DFT results

We ran HSE06 on La2Rh3Ge (space group R-3m, No. 166) and found that its electronic density of states near the Fermi level (within about 0.2 eV) is 0.404 states/eV per atom.
When Co7Ag (space group Fm-3m, No. 225) (on the lattice of Co7Cu) is calculated with HSE06, the theoretical band gap is 0.00 eV.
We ran PET-MAD-S 1.6+D3(BJ) (machine-learned potential) on Ba2Ag5BiSe5S (space group Cm, No. 8) and found that its Hill-averaged shear modulus GH is 19.31 GPa, its modulus of elasticity (Hill average) is 51.39 GPa, its highest Γ-point phonon frequency of the simulation cell is 226.1 cm-1, its formation energy referenced to the C2/m phases of Ba2Ag5BiS6 and Ba2Ag5BiSe6 is 2.233 meV atom⁻¹, its Poisson's ratio (Hill) is 0.331 and its polycrystalline longitudinal elastic wave velocity vl is 3.348 km/s.
When Ti2PtAl3 (space group Cmmm) is calculated with LDA, the formation energy from the elements is -0.68 eV atom⁻¹.
We ran LDA on K2GaInO4 (space group P2/m, No. 10) and found that its mean high-frequency relative permittivity is 3.867 and its mean long-wavelength refractive index is 1.966.
When RhCu (space group Pm-3m, No. 221) is calculated with HSE12, the C44 is 148.8 GPa, the maximum spin magnetic moment on a single atom is 1.197 μ_B and the Poisson's ratio (Hill) is 0.343.
When MgAg2GeSSe3 (space group Cm, No. 8) is calculated with PBEsol (remark: without LO-TO splitting), the maximum zone-center phonon frequency (no LO-TO splitting) is 341 cm-1.
When zinc-blende mercury telluride is calculated with revPBE0, the theoretical band gap is 0.65 eV. Experiment gives HgTe (F-43m) a band gap of 0 eV (a semimetal, at an unstated temperature).
When wurtzite magnesium selenide is calculated with PET-OMat-S (machine-learned potential), the volume per atom is 27.0 Å³ per atom.
When BAl3P3As (space group Pmm2) is calculated with PET-OMat-S (machine-learned potential), the incompressibility is 90 GPa.
We ran SevenNet-0 (machine-learned potential) on ZrNiAuAl (space group P-6m2) and found that its lowest zone-centre optic mode frequency (negative when imaginary) is 62.24 cm-1.
We ran PBEsol on Ba3MgO4 (space group P63/mmc, No. 194) and found that its highest Γ-point phonon frequency of the simulation cell is 466.0 cm-1.
When Ca3VO4 (space group P2/c, No. 13) is calculated with HSE06, the theoretical band gap is 3.29 eV.
When VGeSb (space group I4mm, No. 107) is calculated with PBEsol (remark: without LO-TO splitting), the maximum zone-center phonon frequency (no LO-TO splitting) is 234 cm-1.
When LiPdP (space group F-43m, No. 216) is calculated with HSE06, the volume per atom is 14.6 Å³ per atom.
We ran r²SCAN+SOC on NbRh2Zn (space group P4/mmm, No. 123) (on the lattice of MoRh2Zn) and found that its electronic density of states near the Fermi level (within about 0.2 eV) is 0.666 states/eV per atom and its average electron speed at the Fermi level is 5.805 10⁵ m/s.
When Au2GeSiS4 (space group Fmm2, No. 42) is calculated with PBEsol, the directionally averaged hole effective mass (harmonic mean) is 0.487 m_e.
We ran r2SCAN on Ti2LiSb3 (space group P-4m2, No. 115) (on the lattice of Ti2ZnSb3) and found that its electronic density of states near the Fermi level (within about 0.2 eV) is 0.612 states/eV per atom, its Drude plasma energy ħω_p averaged over directions is 2.320 eV, its ab-plane unscreened plasma frequency is 2.613 eV, its ωp ∥ c is 1.581 eV, its product of resistivity and electron mean free path, averaged over directions is 27.82 10⁻¹⁶ Ω m² and its ρλ figure of merit for basal-plane transport is 23.66 10⁻¹⁶ Ω m².
We ran PBEsol on TlPbTeI (space group R3m, No. 160) and found that its lowest zone-centre optic mode frequency (negative when imaginary) is 43.95 cm-1.
When KSnH (space group Ama2, No. 40) is calculated with PBEsol, the incompressibility is 16 GPa.
We ran LDA on GeBrI (space group C2/m, No. 12) and found that its theoretical minimum vertical band gap is 1.961 eV.
We ran mBEEF on Li2HgSiS3Te (space group Cm) and found that its volume per atom is 22.9 Å³ per atom.
We ran r2SCAN on TaNi2Si3 (space group P-4m2, No. 115) (remark: without LO-TO splitting) and found that its maximum zone-center phonon frequency (no LO-TO splitting) is 375 cm-1.
We ran SevenNet-l3i5 (machine-learned potential) on V4GaGe (space group P4/mmm, No. 123) (-2% biaxial strain in the (001) plane) and found that its volume per atom is 13.7 Å³ per atom.